Calculated properties

| Formula | Space group | System | Method | Remark | Result | expt. |
|---|---|---|---|---|---|---|
| VHfTaC3 | P-3m1 | - | GGA-PBE | - | density of states N(E) averaged over approximately E_F ± 0.4 eV 0.344 states/eV per atom | - |
| Mn3Ge | Pm-3m | - | GGA-PBE | - | ΔE_f -0.04 eV/atom | - |
| Sc3AlN4 | Pmmm | - | GGA-PBEsol | - | average volume per atom 10.5 Å³/atom | - |
| Rh2O3(II)-type indium oxide | - | - | r²SCAN | doubtful | hole effective mass (harmonic mean over directions) 2.041 m0 | - |
| MnO2 (manganese dioxide) | Pnnm | - | GGA-PBEsol | - | density of states N(E) averaged over approximately E_F ± 0.2 eV 0.236 states/eV per atom; largest local spin magnetic moment μ_spin 2.423 Bohr magnetons | MnO2 (rutile, P42/mnm): ordered moment 2.34 μB (for Mn, neutron scattering) |
| Sc3GaO6 | R3 | - | r²SCAN | - | lattice parameter a 5.262 Å; length of lattice vector c 14.06 Å; crystallographic density D_x 4.439 g/cm^3; average distance from each atom to its closest neighbor 2.016 Å; shortest Sc–neighbor distance in the first coordination shell 2.042 Å; longest Sc bond length in the first coordination shell 2.209 Å | - |
| Zn2SbBr | R3m | - | PBE+D3(BJ) | - | average volume per atom 28.6 Å³/atom | - |
| ordered In0.25Ga0.75As0.5Sb0.5 | Cmm2 | - | GGA-PBE | doubtful | Θ_D (elastic) 248.2 K | - |
| ordered Ta0.5Nb0.5MoCo6 | P-6m2 | - | LDA | - | magnetic moment 0.00 Bohr magnetons per atom | - |
| Fe2IrPd | P4/mmm | +1.6% biaxial strain in the (001) plane | RPBE | - | largest local spin magnetic moment μ_spin 2.915 Bohr magnetons | - |
| BiPTe2 | P3m1 | in the unit cell of BiAsTe2 | PBE+D3(BJ) | doubtful | Voigt–Reuss–Hill shear modulus 24.83 GPa; VRH-averaged elastic modulus E 60.25 GPa; second-order elastic constant C11 77.35 GPa; second-order elastic constant C12 16.77 GPa; second-order elastic constant C13 22.56 GPa; second-order elastic constant C33 44.69 GPa | - |
| Lu3Mn2Pb2Ge | Cmcm | - | GGA-PBE | - | average volume per atom 22.4 Å³/atom | - |
| Na2H4NiSe2O10 | P-1 | -2% biaxial strain parallel to (100) | MACE-MPA-0 (machine-learned potential) | - | average volume per atom 11.1 Å³/atom | - |
| Y2ScInN4 | P2/m | -0.5% biaxial strain in the (010) plane | GGA-PBEsol | - | longest In bond length in the first coordination shell 2.396 Å; lattice strain Δd/d_0 of the (010) planes 0.287 % | - |
| TiRuTe | F-43m | +4.5% biaxial strain parallel to (111) | GGA-PBEsol | - | electron effective mass 0.68 m0 | - |
| NbTi3O8 | P2/m | -0.5% biaxial strain parallel to (010) | GGA-PBEsol | - | longest Ti bond length in the first coordination shell 2.003 Å; lattice strain Δd/d_0 of the (010) planes 0.382 % | - |
| Zr4GeSb7 | Pm | -0.8% biaxial strain parallel to (001) | r²SCAN | - | density of states N(E) averaged over approximately E_F ± 0.4 eV 0.260 states/eV per atom; strain energy 1.909 meV per atom; direction-averaged in-plane stress σ_ip (positive for tension) -1.620 GPa | - |
| TaW3Ag | Cm | -1% strain applied along the [001] axis | GGA-PBEsol | - | average volume per atom 16.1 Å³/atom | - |
| VSnS4 | P-3m1 | in the unit cell of VSnSe4 | PBE+D3(BJ) | - | magnetic moment 0.18 Bohr magnetons per atom | - |
| Mg6GeZnSe8 | C2/m | - | MACE-MPA-0 (machine-learned potential) | - | average volume per atom 21.0 Å³/atom | - |
| RuCoNi2Ge4 | Pm | - | r²SCAN | - | ΔE_f -0.22 eV/atom | - |
| InGa2N3 | P3m1 | +1% biaxial strain in the (0001) plane | GGA-PBEsol | - | lattice strain Δd/d_0 of the (0001) planes -0.555 % | - |
| ZrTaCN | P3m1 | -1% biaxial strain parallel to (0001) | GGA-PBE | - | average volume per atom 11.5 Å³/atom | - |
| Cr3FeSi4 | R3 | - | GGA-PBE | - | lattice parameter a 6.477 Å; length of lattice vector c 7.858 Å; crystallographic density D_x 5.656 g/cm^3; average distance from each atom to its closest neighbor 2.306 Å; shortest Si–neighbor distance in the first coordination shell 2.241 Å; longest Si bond length in the first coordination shell 2.871 Å | - |
| ordered SnS0.5Se1.5 | P3m1 | - | optB88-vdW | - | density of states N(E) averaged over approximately E_F ± 0.2 eV 0.503 states/eV per atom | - |
| ordered In0.5Ga1.5O3 | Cm | -2% strain applied along the [001] axis | GGA-PBE | - | average volume per atom 11.8 Å³/atom | - |
| ordered Ta0.25Nb0.75P | C2 | - | GGA-PBEsol | - | average volume per atom 15.5 Å³/atom | - |
| cubic aluminum phosphide | - | (001) biaxial strain, ε_∥ = +1.6%, ε_⊥ = 0 | PBE+D3(BJ) | without LO-TO splitting | highest phonon wavenumber at q = 0 (without LO–TO splitting) 431 1/cm | unstrained AlP (zincblende, F-43m): zone-centre TO phonon 439.4 cm⁻¹ (single crystal) |
| BaSnO3 (barium stannate) | Imma | +1.6% strain applied along the [001] axis | GGA-PBEsol | - | calculated smallest direct gap 0.860 eV | unstrained BaSnO3 (Pm-3m): smallest direct gap 3.5 eV (single crystal, onset of direct absorption, approximate, ellipsometry) |
| MoRuN2 | P-3m1 | - | GGA-PBEsol | doubtful: it includes the strain energy of another functional's geometry | ΔE_f -0.05 eV/atom | - |
| Ge3N4 (germanium nitride) | Fd-3m | in the unit cell of Si3N4 | PET-OMat-S (machine-learned potential) | - | polycrystalline longitudinal sound velocity 10.02 km/s; aggregate shear-wave velocity V_S 5.281 km/s; Θ_D (elastic) 863.6 K | - |
| BaZrIn6 | P4/mmm | +1% strain applied along the [001] axis | GGA-PBEsol | - | mean transverse normal strain -0.292 % | - |